Computed values

[PET-OMat-S (machine-learned potential)] CdSe [Fm-3m]: V/N = 24 Å³/atom [measured: CdSe (P63mc): volume = 28.05 Å³/atom (diffraction)]
[PET-MAD-S 1.6 (machine-learned potential)] C2Si3 [Cm]: formation energy per atom = 0.1 eV atom⁻¹
[DFT (LDA)] Bi2Sr4O [I4/mmm]: V/N = 30 Å³/atom
[SevenNet-l3i5 (machine-learned potential)] SnIn2GeO6 [R3]: V/N = 13 Å³/atom
[PET-MAD-S 1.6 (machine-learned potential)] Pb2RbCsI6 [P4/mmm], under 1.5 GPa: V/N = 47 Å³/atom
[WC] YGa4InN6 [P3m1]: reciprocal of the direction-averaged inverse hole effective mass = 0.581 m0
[PW91] Ir2CoSi6 [I4/mmm] (remark: doubtful: it includes the strain energy of another functional's geometry): formation energy per atom = -0.4 eV atom⁻¹
[DFT-PBE] HgTlPt2Mg2Si2 [P3m1], +2.4% equibiaxial strain in (0001) (remark: doubtful): elastic strain energy = 10.14 meV per atom
[DFT-PBE] B2 CoHf [Pm-3m], under 4 GPa (remark: not the ground state; doubtful): maximum local spin moment = 0.795 μB
[GW (G0W0 from PBE)] HgCdBr4 [P-4m2], +2% equibiaxial strain in (001): theoretical minimum direct band gap = 2.998 eV
[RPBE] antifluorite Na2S [Fm-3m], +0.8% biaxial strain in the (001) plane: lowest Γ-point phonon frequency excluding acoustic modes (imaginary reported as negative) = 186.8 cm⁻¹
[PBE+U] FeTi2BaF11 [I4/m]: lattice parameter a = 8.095 Å, unit-cell edge length c = 11.37 Å
[WC] Hf2ZrCN2 [I4/mmm], -2.4% biaxial strain in the (001) plane: electronic density of states near the Fermi level (within about 0.2 eV) = 0.228 states/eV per atom
[HSE06+D3(BJ)] SnSi4C5 [R3m]: theoretical minimum direct band gap = 3.584 eV
[DFT-PBE] Mo2W [I4/mmm]: electronic density of states near the Fermi level (within about 0.2 eV) = 0.571 states/eV per atom, mean Fermi speed = 7.047 10⁵ m/s
[LDA (VWN)] Re2S3Te [P3m1]: total magnetic moment per atom = 0.0 μB/atom
[DFT-PBEsol] Co [Fm-3m], spins alternating (111) planes: mass density = 9.947 g/cm^3, mean nearest-neighbour (NN) spacing = 2.405 Å [measured: Co (fcc, Fm-3m): density = 8.8 g/cm³ (298 K)]
[DFT (r2SCAN)] Ga7P4As3 [R3m] (remark: doubtful: it includes the strain energy of another functional's geometry): formation energy per atom = -0.5 eV atom⁻¹
[DFT-PBEsol] PtZrCo6Ge5 [P-6m2]: theoretical E_gap = 0.0 eV
[DFT-PBEsol] GaSc2YN4 [Cm], under 8 GPa: reciprocal of the direction-averaged inverse hole effective mass = 0.503 m0
[DFT (LDA)] MgKSb [P4/nmm], -1.5% equibiaxial strain in (001): lattice parameter a = 4.649 Å, unit-cell edge length c = 8.149 Å, mass density = 3.491 g/cm^3, mean nearest-neighbour (NN) spacing = 3.081 Å, shortest bond length from K to its first coordination sphere = 3.499 Å, maximum first-shell K–neighbour separation r_max = 3.704 Å [measured: unstrained MgKSb (P4/nmm): a = 4.812, c = 8.202 Å (diffraction)]
[DFT-PBEsol] TaWS3Se, freestanding sheet: electronic density of states near the Fermi level (within about 0.2 eV) = 0.412 states/eV per atom
[spline MEAM (force field)] hcp Ti: K0 = 113 GPa [measured: bulk modulus = 107.7 GPa (293 K)]
[HSEsol] GeSi2O6 [C222]: theoretical E_gap = 6.1 eV